| Formula | Symmetry | System | lab value | Method | Result |
|---|---|---|---|---|---|
| RuAl5 | P-62m, hexagonal | - | - | r2SCAN+rVV10 | electronic DOS in a window of about ±0.2 eV centered on the Fermi energy 0.398 states/eV per atom |
| HfCr5Ga2 | P-4m2, tetragonal | - | - | SCAN | electronic DOS in a window of about ±0.2 eV centered on the Fermi energy 0.753 states/eV per atom |
| YCo4Ga | F-43m, cubic | uniaxially strained by -2% along [001] | unstrained YCo4Ga (alloy, P6/mmm): ordered moment 1.6 μB (for Co, 2 K, powder neutron diffraction) | HSE | electronic DOS in a window of about ±0.2 eV centered on the Fermi energy 0.337 states/eV per atom; spin polarization near the Fermi level 16.70 %; largest local magnetic moment (spin contribution) 2.053 Bohr magnetons; strain energy 0.905 meV per atom; uniaxial tensile stress (negative in compression) -0.670 GPa |
| MgHf3N4 | Pm-3m | - | - | r²SCAN | electronic DOS in a window of about ±0.2 eV centered on the Fermi energy 0.141 states/eV per atom; G_VRH 197.6 GPa; isotropic Young's modulus in the Voigt–Reuss–Hill (VRH) scheme 475.9 GPa; C11 572.2 GPa; C12 115.9 GPa; C44 179.5 GPa |
| Zr3MoPt2 | P4/mmm, tetragonal | - | - | GGA-PBEsol | electronic DOS in a window of about ±0.2 eV centered on the Fermi energy 0.877 states/eV per atom; G_VRH 41.65 GPa; isotropic Young's modulus in the Voigt–Reuss–Hill (VRH) scheme 115.9 GPa; C11 244.3 GPa; C12 156.7 GPa; C13 138.1 GPa |
| ordered Hf0.75Ti0.25P | P3m1, trigonal | under 5 GPa | - | r2SCAN+SOC | electronic DOS in a window of about ±0.2 eV centered on the Fermi energy 0.268 states/eV per atom |
| Hf2ZrN | Cmmm, orthorhombic | - | - | LDA | electronic DOS in a window of about ±0.2 eV centered on the Fermi energy 0.458 states/eV per atom; Fermi-surface average of v_F 3.811 10⁵ m/s |
| ordered CdS0.6Se0.4 | Immm, orthorhombic | - | - | LDA | electronic DOS in a window of about ±0.2 eV centered on the Fermi energy 0.226 states/eV per atom |